RhNb₃ in Fm3̄m, cubic was studied in r2SCAN meta-GGA, where its volume equals 16.7 Å³/atom. When RhNb3 (Pm-3n) is measured, the volume is 16.73 Å³/atom (diffraction).
Within HSE06 hybrid DFT, BaLi₂As₂ in I4/mmm, tetragonal is found to have a volume of 21.9 Å³/atom.
Ag6Au in Fmmm was studied in GGA-PBEsol, where its volume equals 16.6 Å³/atom.
Hf3Zr3Ir4Cu2 in C2/m was studied in GGA-PBEsol (remark: doubtful: it relaxed to a cell whose proportions differ from the given one's by over 8%), where its volume equals 17.0 Å³/atom.
Within GGA-PBEsol, Ag₂Pd₅La in I4/mmm, tetragonal is found to have a volume of 16.7 Å³/atom.
Within r2SCAN+rVV10, ZnAg₄Mg₅ in P4/mmm, tetragonal is found to have a volume of 17.7 Å³/atom.
Within HSE06+D3, GaInSe₂ in Pmma, orthorhombic is found to have a volume of 27.8 Å³/atom.
BaRh2GeP in I4mm was studied in PET-OMat-S (machine-learned potential), where its volume equals 21.3 Å³/atom.
UCs₂I₅Br in I4mm, tetragonal was studied in PET-OMat-S (machine-learned potential), where its volume equals 49.7 Å³/atom.
Within HSE06 hybrid DFT, SrSeO3 in P21/m is found to have a volume of 15.6 Å³/atom. In the lab, it shows a volume of 15.29 Å³/atom (295 K, diffraction).
Within SevenNet-l3i5 (machine-learned potential), PtSi in I4/mcm is found to have a volume of 20.2 Å³/atom. In the lab, PtSi (Pnma) shows a volume of 14.79 Å³/atom (diffraction).
AuIn8 in I4/mmm was studied in PET-MAD-S 1.6 (machine-learned potential), where its volume equals 24.6 Å³/atom.
Nb2PtAl3 in R-3m was studied in r2SCAN meta-GGA, where its volume equals 15.7 Å³/atom.
Within DFT-LDA, Pt2BiSbAs2 in P21 is found to have a volume of 20.3 Å³/atom.
Within DFT-LDA, BiSbSe₂Cl₂ in Pm, monoclinic is found to have a volume of 27.2 Å³/atom.
V₂TiHfO₈ in Pm, monoclinic was studied in GGA-PBEsol, where its volume equals 16.6 Å³/atom.
Within vdW-DF2, RuBaP in P4/nmm, tetragonal is found to have a volume of 28.8 Å³/atom.
Pt₅CoW₂ in Amm2, orthorhombic was studied in GGA-PBEsol, where its volume equals 14.5 Å³/atom.
Ge₃N₄ in I4̄3d, cubic was studied in PET-MAD-S 1.6 (machine-learned potential), where its volume equals 11.2 Å³/atom.
Zn₂CdS₂Se in R3m, rhombohedral was studied in PET-MAD-S 1.6 (machine-learned potential), where its volume equals 22.4 Å³/atom.
Within PET-MAD-S 1.6 (machine-learned potential), Ta₂BaSe₅S in Cm, monoclinic is found to have a volume of 29.9 Å³/atom.
NbZnF₆ in R3̄, rhombohedral was studied in r2SCAN+rVV10, where its volume equals 12.8 Å³/atom.
Zn₄AgAu₂ in R3̄m, rhombohedral was studied in GGA-PBEsol, where its volume equals 16.3 Å³/atom.
Within MACE-MPA-0 (machine-learned potential), Ag₃Sc₂ in I4/mmm, tetragonal is found to have a volume of 19.7 Å³/atom.
Within MACE-MPA-0 (machine-learned potential), InSiO₃ in P3̄1m, trigonal is found to have a volume of 14.1 Å³/atom.
AlZnLa in Imm2, orthorhombic was studied in r2SCAN+D4, where its volume equals 22.8 Å³/atom.
Within HSE06 hybrid DFT, MgCa₃F₈ in Pm3̄m, cubic is found to have a volume of 12.8 Å³/atom.
Within MACE-MPA-0+D3(BJ) (machine-learned potential), Sr₃Na₃AsPSb in P6̄, hexagonal is found to have a volume of 26.8 Å³/atom.
CdAu₄Sb₃ in Cmmm, orthorhombic was studied in PET-OMat-S (machine-learned potential), where its volume equals 23.5 Å³/atom.
Within r2SCAN meta-GGA, Hf4N in Cmmm is found to have a volume of 18.5 Å³/atom.
Within SevenNet-0+D3(BJ) (machine-learned potential), PbTiO3 in P21/m is found to have a volume of 13.7 Å³/atom. In the lab, PbTiO3 (P4mm) shows a volume of 12.63 Å³/atom (diffraction).
InAlPt₅Pd in Immm, orthorhombic was studied in SCAN+rVV10, where its volume equals 14.9 Å³/atom.